{"compound": "V2WMn2", "space_group": "R-3m, #166", "method": "MACE-MPA-0 (machine-learned potential)", "incompressibility [GPa]": 217}
{"compound": "YbRuIn2", "space_group": "Cmcm, #63", "method": "MACE-MPA-0 (machine-learned potential)", "incompressibility [GPa]": 53}
{"compound": "CrPd12", "space_group": "Im-3, #204", "method": "PET-OMat-S (machine-learned potential)", "remark": "not the ground state", "incompressibility [GPa]": 166}
{"compound": "La4AlGa3O12", "space_group": "P-1, #2", "method": "r²SCAN", "incompressibility [GPa]": 185}
{"compound": "La2GaTe", "space_group": "R-3m, #166", "method": "PET-MAD-S 1.6 (machine-learned potential)", "incompressibility [GPa]": 51}
{"compound": "MnRh2Pt6", "space_group": "C2/m", "method": "SevenNet-0 (machine-learned potential)", "remark": "not the ground state", "incompressibility [GPa]": 201}
{"compound": "RbTlZn2As2", "space_group": "P-3m1, #164", "system": "on the lattice of RbTlZn2Sb2", "method": "PBEsol", "incompressibility [GPa]": 16}
{"compound": "TiIrSi", "space_group": "Pnma, #62", "method": "PBEsol", "incompressibility [GPa]": 226}
{"compound": "Mg2STe", "space_group": "Pmc21", "method": "PBEsol", "incompressibility [GPa]": 45}
{"compound": "Au3Cu", "space_group": "I4/mmm", "method": "EAM (force field)", "incompressibility [GPa]": 211}
{"compound": "In4Al2Sb3As3", "space_group": "P-4m2, #115", "system": "on the lattice of In4Ga2Sb3As3", "method": "r²SCAN", "incompressibility [GPa]": 54}
{"compound": "AgAl3Bi2Se2", "space_group": "P-4m2, #115", "method": "PET-OMat-S (machine-learned potential)", "incompressibility [GPa]": 43}
{"compound": "ScPd3B", "space_group": "Pm-3m, #221", "method": "PBEsol", "incompressibility [GPa]": 172}
{"compound": "Rh4NiAgAl6", "space_group": "C2/m, #12", "method": "MACE-MPA-0 (machine-learned potential)", "incompressibility [GPa]": 172}
{"compound": "CsRbLi2Te2", "space_group": "P4mm, #99", "method": "r²SCAN", "incompressibility [GPa]": 17}
{"compound": "Ta2Co3Si", "space_group": "P63/mmc, #194", "method": "MACE-MPA-0 (machine-learned potential)", "incompressibility [GPa]": 255}
{"compound": "Ti4CoAg3", "space_group": "P4/mmm, #123", "method": "PET-OMat-S (machine-learned potential)", "incompressibility [GPa]": 112}
{"compound": "In2Al3AsBi4", "space_group": "R3m, #160", "system": "on the lattice of In2Al3AsSb4", "method": "r²SCAN", "incompressibility [GPa]": 61}
{"compound": "PdPtB", "space_group": "Fdd2, #43", "method": "PET-MAD-S 1.6 (machine-learned potential)", "incompressibility [GPa]": 179}
{"compound": "Sc4RhCu2In", "space_group": "R-3m, #166", "method": "PET-OMat-S (machine-learned potential)", "incompressibility [GPa]": 90}
{"compound": "Pd3Cd", "space_group": "Pm-3m", "method": "LDA", "incompressibility [GPa]": 189}
{"compound": "Ta2ZnC", "space_group": "R-3m, #166", "method": "r²SCAN", "incompressibility [GPa]": 195}
{"compound": "SrWO4", "space_group": "I41/amd, #141", "experiment": "SrWO4 (scheelite, I41/a): bulk modulus = 63 GPa (powder, ADXRD in diamond-anvil cell)", "method": "SevenNet-0 (machine-learned potential)", "incompressibility [GPa]": 59}
{"compound": "C13H6F4O4Se", "space_group": "P212121, #19", "method": "rVV10", "incompressibility [GPa]": 14}
{"compound": "Ti8LiPdZn2", "space_group": "I4/mmm, #139", "method": "PBEsol", "incompressibility [GPa]": 117}
{"compound": "V5Mo4", "space_group": "P-3m1, #164", "method": "r²SCAN", "incompressibility [GPa]": 228}
{"compound": "Mn2TiS4", "space_group": "Cm", "method": "PET-OMat-S (machine-learned potential)", "incompressibility [GPa]": 42}
{"compound": "Ti3Bi2Sb", "space_group": "Cmcm, #63", "method": "MACE-MPA-0 (machine-learned potential)", "incompressibility [GPa]": 80}
{"compound": "YPo", "space_group": "P63/mmc", "method": "HSE06", "incompressibility [GPa]": 57}
{"compound": "Ta6Sn2As", "space_group": "P-62m, #189", "method": "PET-MAD-S 1.6 (machine-learned potential)", "incompressibility [GPa]": 159}
{"compound": "Sr3CdO4", "space_group": "Pm-3m", "method": "PBEsol+U", "incompressibility [GPa]": 101}
{"compound": "Ti3Pt4", "space_group": "I4/mmm, #139", "method": "r²SCAN", "incompressibility [GPa]": 190}